palladium nickel germanide PdNiGe₂ [P2₁/m], (010)-oriented surface, 5.3 Å film by PW91 → work function 4.45 eV
BaPtSi, (001) film, about 10 Å thick (on the ordered crystal's own axes) by DFT (PBEsol) → work function 3.05 eV
Sb₂Se₃, neutral Vac_Sb (3-fold site) in a sheet, 30-atom cell by WC (remark: doubtful) → work function 5.32 eV
MnP-type PtGe, (100)-oriented surface, 5.7 Å film by DFT (PBEsol) → work function 5.03 eV
PtSn4-type IrSn₄, (110)-oriented surface, 11.3 Å film by DFT (PBE) → work function 4.13 eV
platinum palladium nickel silicide PtPd₃Ni₂Si₃ [Amm2], (010)-oriented surface, 21.1 Å film by DFT (PBEsol) → work function 4.79 eV
Li4Ag2PbBi [R3m], (11-20) surface, 11.8 Å film by r²SCAN+SOC → work function 3.93 eV
Zn-Pt compound ZnPt, (001) thin film, about 7 Å thick, with Hg for the outermost Pt by DFT (PBEsol) → work function 4.48 eV
Ru-Co-Ni compound Ru₂CoNi [Pmmm], (110)-oriented surface, 8.4 Å film by r2SCAN meta-GGA (remark: doubtful) → work function 5.08 eV
FeCo2Ni2 [I4/mmm], (110) surface, 3.5 Å film by DFT (PBE) → work function 4.66 eV
Sr-Pb compound SrPb [Cmcm], (010)-oriented surface, 12.4 Å film by r2SCAN meta-GGA → work function 2.20 eV
FeCo3, (001) film, about 8 Å thick ({111} on the underlying cubic axes), with Mn for the outermost Fe by vdW-DF-cx → work function 4.82 eV
face-centered cubic Au, (110)-oriented surface, 8.7 Å film by DFT (PBEsol) → work function 5.08 eV; vs measured: work function = 5.37 eV (fcc, (110) face)
FePtGa2 [P4/mmm], (110) surface, 8.4 Å film by DFT-LDA (remark: doubtful) → work function 5.18 eV
Mg-Lu-Ga compound MgLu₂Ga [Fm3̄m], (110)-oriented surface, 10.0 Å film by DFT (PBEsol) → work function 3.94 eV
Sr-Ag-Hg compound SrAg₂Hg [Cmcm], (001)-oriented surface, 3.8 Å film by RPBE → work function 3.48 eV
titanium selenide TiSe₂, Hf_Ti in a sheet, 25% Hf by r2SCAN meta-GGA → work function 5.44 eV
tungsten sulfide WS₂, As_S in a sheet, 1 in 24 by optB86b-vdW (remark: doubtful) → work function 5.94 eV
MnP-type NiSi [Pnma], (001) surface, 11.0 Å film by DFT (PBE) → work function 4.41 eV; vs measured: NiSi (Pnma): work function = 4.82 eV
WSiGe [Cmmm], (010)-oriented surface, 15.9 Å film by DFT-LDA → work function 4.57 eV
Ta-Mo compound TaMo₄ [Fmmm], (010)-oriented surface, 9.1 Å film by PW91 → work function 4.26 eV
Ca-Mg compound CaMg [Cmmm], (100)-oriented surface, 5.9 Å film by DFT (PBE) → work function 3.16 eV
CdPb [R-3m], (11-20) surface, 8.5 Å film by DFT-LDA → work function 4.06 eV
Zn-In compound ZnIn₂ [I4/mcm], (101)-oriented surface, 6.6 Å film by DFT (PBE) → work function 4.05 eV